Calculated properties

Formula	Space group	Theory	Result	expt.
CaNiF4	C2/c	HSE	calculated lowest direct bandgap 6.16 eV	-
open-framework elemental silicon (Si24)	-	HSE	calculated lowest direct bandgap 1.09 eV; calculated band gap including spin-orbit coupling 1.02 eV	smallest direct gap 1.51 eV (single crystal, optical absorption), band gap 1.3 eV (Si24, orthorhombic, direct, approximate value)
CuSO4·H2O	P-1	r²SCAN+U	calculated lowest direct bandgap 2.46 eV	-
Tl2HgUBr8	P2/m	HSE	calculated lowest direct bandgap 2.77 eV	-
Cs3Sr2Br7	I4/mmm	HSE	calculated lowest direct bandgap 5.58 eV; calculated band gap including spin-orbit coupling 5.36 eV	-
LaGdCl3	C2/m	HSE	calculated lowest direct bandgap 0.89 eV	-
NaTlPuCl6	P-31c	r²SCAN+rVV10	calculated lowest direct bandgap 1.05 eV; calculated band gap including spin-orbit coupling 0.98 eV	-
K2LiRhBr6	P-3m1	HSE	calculated lowest direct bandgap 2.90 eV; calculated band gap including spin-orbit coupling 2.80 eV	-
Na2OsO5(O2)	P21	HSE	calculated lowest direct bandgap 3.10 eV; calculated band gap including spin-orbit coupling 2.96 eV	-
Ag3CrF7	Cm	HSE	calculated lowest direct bandgap 0.98 eV	-
MgFeGaO4	Imma	HSE	calculated lowest direct bandgap 3.12 eV	-
InAl4Se7	Pmn21	r²SCAN+rVV10	calculated lowest direct bandgap 0.85 eV	-